{"formula": "CsW3Br3Cl4", "sg": "P-31c", "xc": "r²SCAN+U+rVV10", "bulk over shear modulus": 2.23, "longitudinal sound speed [km/s]": 2.08, "transverse sound speed [km/s]": 1.10, "mean sound speed [km/s]": 1.23, "Debye temperature [K]": 119, "minimum lattice thermal conductivity [W/(m K)]": 0.25}
{"formula": "SrCuGa2", "sg": "R-3m", "xc": "r2SCAN meta-GGA", "remark": "metallic, and in good metals electrons carry most of the heat", "bulk over shear modulus": 1.76, "longitudinal sound speed [km/s]": 4.29, "transverse sound speed [km/s]": 2.44, "mean sound speed [km/s]": 2.71, "Debye temperature [K]": 289, "minimum lattice thermal conductivity [W/(m K)]": 0.65}
{"formula": "Sr3Co2TaO9", "sg": "C2", "xc": "r²SCAN+U", "bulk over shear modulus": 1.91, "longitudinal sound speed [km/s]": 6.16, "transverse sound speed [km/s]": 3.42, "mean sound speed [km/s]": 3.81, "Debye temperature [K]": 494, "minimum lattice thermal conductivity [W/(m K)]": 1.4}
{"formula": "ErPS", "sg": "Pnma", "xc": "r2SCAN meta-GGA", "bulk over shear modulus": 1.51, "longitudinal sound speed [km/s]": 5.08, "transverse sound speed [km/s]": 3.01, "mean sound speed [km/s]": 3.34, "Debye temperature [K]": 370, "minimum lattice thermal conductivity [W/(m K)]": 0.86}
{"formula": "K4AuBr3", "sg": "Cmmm", "xc": "r²SCAN+rVV10", "bulk over shear modulus": 2.00, "longitudinal sound speed [km/s]": 2.84, "transverse sound speed [km/s]": 1.56, "mean sound speed [km/s]": 1.73, "Debye temperature [K]": 158, "minimum lattice thermal conductivity [W/(m K)]": 0.31}
{"formula": "La2VIr4Si3", "sg": "P-4m2", "xc": "r2SCAN meta-GGA", "remark": "metallic, and in good metals electrons carry most of the heat", "bulk over shear modulus": 2.36, "longitudinal sound speed [km/s]": 4.93, "transverse sound speed [km/s]": 2.57, "mean sound speed [km/s]": 2.87, "Debye temperature [K]": 328, "minimum lattice thermal conductivity [W/(m K)]": 0.82}
{"formula": "SrIr2", "sg": "P63/mmc", "xc": "r2SCAN meta-GGA", "remark": "metallic, and in good metals electrons carry most of the heat", "bulk over shear modulus": 2.50, "longitudinal sound speed [km/s]": 4.24, "transverse sound speed [km/s]": 2.17, "mean sound speed [km/s]": 2.43, "Debye temperature [K]": 271, "minimum lattice thermal conductivity [W/(m K)]": 0.67, "measured": "SrIr2 (Fd-3m): Debye temperature = 180 K (calorimetric, T³ term of the low-temperature heat capacity)"}
{"formula": "SrAl2(P2O7)2", "sg": "P-1", "xc": "r2SCAN meta-GGA", "bulk over shear modulus": 1.56, "longitudinal sound speed [km/s]": 7.13, "transverse sound speed [km/s]": 4.19, "mean sound speed [km/s]": 4.65, "Debye temperature [K]": 615, "minimum lattice thermal conductivity [W/(m K)]": 1.7}